Computed values

Crystal, Space group, System, Functional, Remark, Result, observed
C2N2, Pbca, at 2 GPa, HSE06+D3, -, cell length a 5.768 Å; lattice constant b 6.805 Å; lattice parameter c 5.921 Å; crystal density 1.487 g/cc; average nearest-neighbor distance 1.152 Å; shortest N nearest-neighbour distance 1.152 Å, -
sudburyite (palladium monoantimonide), P63/mmc, -, vdW-DF3-opt2, -, electronic density of states near the Fermi level (within about 0.2 eV) 0.468 states/eV per atom; mean carrier speed at the Fermi energy 7.704 10⁵ m/s, -
Mg4SSeTe2, C2/m, -, GGA-PBEsol, -, formation energy from the elements -1.05 eV per atom, -
ScRhSnAl4, P4/mmm, +1% biaxial strain in the (100) plane, SOGGA, -, average volume per atom 17.8 A^3/atom, -
Ti2Ni4SnGa, P4/mmm, -, DFT-LDA, -, average volume per atom 12.9 A^3/atom, -
bismuth orthotantalate (BiTaO4), C2/m, -, r2SCAN+D3(BJ), -, average volume per atom 14.2 A^3/atom, BiTaO4 (Pnna): volume 13.72 Å³/atom (diffraction)
Tl2AlF6, C2/m, -, SevenNet-0 (machine-learned potential), doubtful: it relaxed to a cell whose proportions differ from the given one's by over 8%, formation energy from the elements -2.52 eV per atom, -
Mn4FeRu3Ni4Ga4, P-43m, -, GGA-PBEsol, -, formation energy from the elements -0.20 eV per atom, -
SrZnSi2O6, R-3, -, r2SCAN+D3(BJ)-ATM, -, hole effective mass (harmonic mean over directions) 1.967 m0, -
InAl2N2Sb, P3m1, -, WC, -, computed band gap Eg 0.00 eV, -
NaLiNb2S4, P-3m1, -, MN15, -, computed band gap Eg 2.42 eV, -
Hf11Ru, Immm, "-3.6% (010) biaxial strain, out-of-plane dimension fixed", r²SCAN, -, computed band gap Eg 0.00 eV, -